Simulation summary

DFT-PBEsol gives O5TiW (C2/c) (remark: without LO-TO splitting) a highest Γ-point phonon frequency of 1002 1/cm.
rVV10 predicts that C20H8N2S4 (P2_1) (at 4.5 GPa) (remark: without LO-TO splitting) has a highest Γ-point phonon frequency of 3227 1/cm.
PET-OMat-S+D3(BJ) (machine-learned potential) predicts that Sc2SSeTe (Pm) (remark: without LO-TO splitting) has a highest Γ-point phonon frequency of 332 1/cm.
PET-OMat-S (machine-learned potential) gives NbV7C8 (P3m1) (remark: without LO-TO splitting) a highest Γ-point phonon frequency of 783 1/cm.
PET-MAD-S 1.6 (machine-learned potential) predicts that KScS2 (C2) (remark: without LO-TO splitting) has a highest Γ-point phonon frequency of 419 1/cm.
MACE-MPA-0 (machine-learned potential) gives Y4Ni3Pt (P4/mmm) (remark: without LO-TO splitting) a highest Γ-point phonon frequency of 157 1/cm.
rVV10 gives C10H24Cu2N4O8 (P-1) (at 8 GPa) (remark: not the ground state; doubtful; without LO-TO splitting) a highest Γ-point phonon frequency of 3158 1/cm.
PET-OMat-S (machine-learned potential) predicts that AgGaZr (P6_3/mmc) (remark: without LO-TO splitting) has a highest Γ-point phonon frequency of 205 1/cm.
DFT (LDA) gives CO2 (carbon dioxide) (P4_2/mnm) (at 2 GPa) (remark: without LO-TO splitting) a highest Γ-point phonon frequency of 2388 1/cm. Experimentally, CO2 (alpha-CO2 (cubic), Pa-3) has a highest zone-centre phonon of 2344 cm⁻¹ (film, 65 K, infrared transmission spectroscopy).
DFT-PBEsol predicts that Cl6IrKMg (P312) (remark: without LO-TO splitting) has a highest Γ-point phonon frequency of 331 1/cm.
vdW-DF-C09 gives BaGaLi2 (R-3m) (remark: without LO-TO splitting) a highest Γ-point phonon frequency of 361 1/cm.
r²SCAN+D3(BJ) gives C6H8N2O2 (P2_1/c) (at 4 GPa) (remark: without LO-TO splitting) a highest Γ-point phonon frequency of 3212 1/cm.
SevenNet-l3i5 (machine-learned potential) predicts that Ag4Au (Immm) (remark: without LO-TO splitting) has a highest Γ-point phonon frequency of 142 1/cm.
DFT (r2SCAN) predicts that ordered MgSn0.5Si0.5N2 (I-4) (-4.5% biaxial strain in the (001) plane, other dimensions held) (remark: without LO-TO splitting) has a highest Γ-point phonon frequency of 863 1/cm.
DFT-PBEsol gives β-Si3N4 (P63/m) (-0.8% uniaxial strain along [0001]) (remark: without LO-TO splitting) a highest Γ-point phonon frequency of 1048 1/cm. As measured, unstrained Si3N4 (P63/m) has a highest zone-centre phonon of 1047 cm⁻¹ (Raman).
MACE-MPA-0 (machine-learned potential) predicts that Cl6Fe2Pb (P-31m) (remark: without LO-TO splitting) has a highest Γ-point phonon frequency of 252 1/cm.